At the GGA-PBE level, CoTi (space group Pm-3m) (at the lattice parameters of CoFe) shows a mean Fermi velocity of 3.527 10⁵ m/s. At the PBE+U level, Ba3MnGe5O14 (space group P321) shows a largest spin moment on one atom of 4.620 μB. According to PBE+D3(BJ), Sb2STe2 (space group R3m) has a volume of 28.4 Å³ per atom. At the LDA level, B2CS (space group P3m1) (remark: doubtful: it relaxed to a cell whose proportions differ from the given one's by over 8%) shows an elastic Debye temperature of 1191 K. At the PET-MAD-S 1.6+D3(BJ) (machine-learned potential) level, PbHgSe2 (space group P3m1) (remark: without LO-TO splitting) shows a highest zone-center phonon of 172 cm⁻¹. According to GGA-PBEsol, Cd2AuAg (space group Fm-3m) has a volume of 18.2 Å³ per atom. Experimentally, Cd2AuAg (Fm-3m) has a volume of 18.35 Å³/atom (diffraction). According to MACE-MPA-0 (machine-learned potential), Sr2ScNbO6 (space group P4/mmm) has a bulk modulus of 147 GPa. At the GGA-PBEsol level, HfPtSi (space group Pnma) (+2% (001) biaxial strain, out-of-plane dimension fixed) shows an energy relative to the unstrained cell of 17.36 meV/atom and a mean in-plane stress, positive in tension of 8.475 GPa. According to rev-vdW-DF2, PbO (space group Cmce) has a volume of 19.1 Å³ per atom. When PbO (P4/nmm) is measured, the volume is 19.65 Å³/atom (30 K, diffraction). At the optB88-vdW level, TiMoS4 (space group Pm) shows a density of states within about 0.2 eV of the Fermi level of 0.620 states/eV per atom. At the GGA-PBEsol level, ZrNbO4 (space group R-3m) shows a formation energy of -2.95 eV per atom. According to rev-vdW-DF2, HfVS4 (space group P-3m1) (-3.6% (0001) biaxial strain, out-of-plane dimension fixed) (remark: doubtful) has a magnetic moment of 0.14 μB per atom. According to rSCAN, Al4SbAs3 (space group P-43m) has a hole mass (harmonic mean over directions) of 0.232 m_e, a shear modulus (Hill average) of 41.32 GPa, a Young's modulus (Hill average) of 103.5 GPa, an elastic constant C11 of 107.7 GPa and an elastic constant C12 of 50.50 GPa. At the GGA-PBEsol level, a two-dimensional structure of HfSSe shows an ionization energy of 5.71 eV. At the AM05 level, MnRuCo2Pt2Ni2 (space group P4/mmm) shows a calculated band gap of 0.00 eV. At the RPBE level, ScAlB4 (space group Pmmm) (remark: doubtful: it includes the strain energy of another functional's geometry) shows a formation energy of -0.45 eV per atom. According to GGA-PBE, Lu2Fe2In (space group P4/mbm) has a formation energy of -0.18 eV per atom. At the SevenNet-l3i5 (machine-learned potential) level, CoAu2InSb (space group P3m1) shows a volume of 21.2 Å³ per atom. At the SevenNet-l3i5+D3(BJ) (machine-learned potential) level, CaZrO3 (space group P3m1) (-2% (0001) biaxial strain) shows a lowest optical phonon at the zone centre (negative if imaginary) of 160.9 cm⁻¹. According to GGA-PBEsol, Fe3AuAlB7 (space group Pm) has a mean distance from the Fe site to its 8 nearest neighbours of 2.094 Å. At the GGA-PBE level, Ga4Al4N5P3 (space group Pm) shows a formation energy of -0.53 eV per atom. At the GFN1-xTB (tight binding) level, GeSi2N4 (space group Cc) (-1% (001) biaxial strain) (remark: doubtful) shows a hole mass (harmonic mean over directions) of 2.740 m_e. According to revPBE, YSc3InN5 (space group Cmcm) (remark: doubtful: it includes the strain energy of another functional's geometry) has a formation energy of -1.42 eV per atom. According to PET-OMAD-S (machine-learned potential), α-quartz SiO2 (+1% (0001) biaxial strain) has an energy relative to the unstrained cell of 0.680 meV/atom and a mean in-plane stress, positive in tension of 0.822 GPa. At the GGA-PBEsol level, Sr3Zr2TiO9 (space group Cmmm) (applied [010]–[100] shear of +0.75%) (remark: doubtful: the cell may not be fully relaxed) shows an electron effective mass of 0.64 electron masses. At the revTPSS level, V2CSi (space group R-3m) (at the lattice parameters of Ta2CSi) shows a calculated band gap of 0.00 eV. At the GGA-PBE level, HfTaZr2Si4 (space group Pmmm) shows a density of states within about 0.2 eV of the Fermi level of 0.516 states/eV per atom. According to GGA-PBEsol, CsCl-type RuSi (space group Pm-3m) (remark: doubtful: it includes the strain energy of another functional's geometry) has a formation energy of -0.70 eV per atom. In experiments on RuSi (phase not stated), the formation enthalpy is -84.5 kJ/mol, or -0.438 eV/atom (298 K). According to GGA-PBEsol, SnWO5 (space group Pmc21) (+1% uniaxial strain along [001]) has a static dielectric constant of 8.6. According to GGA-PBE, SiGe (space group I-4m2) has a density of states within about 0.2 eV of the Fermi level of 0.374 states/eV per atom and a mean Fermi velocity of 13.13 10⁵ m/s. At the GGA-PBE level, TiW (space group Pm-3m) (+1% biaxial strain in the (001) plane) shows a density of states within about 0.2 eV of the Fermi level of 1.694 states/eV per atom, a mean Fermi velocity of 4.366 10⁵ m/s, an energy relative to the unstrained cell of 2.059 meV/atom and a mean in-plane stress, positive in tension of 1.712 GPa. According to r²SCAN, ScInAl2N4 (space group P3m1) has an elastic constant C13 of 115.9 GPa, an elastic constant C33 of 281.2 GPa, an elastic constant C44 of 52.42 GPa, a Poisson's ratio (Hill average) of 0.322, a longitudinal speed of sound in a polycrystal of 7.681 km/s and a transverse speed of sound in a polycrystal of 3.937 km/s.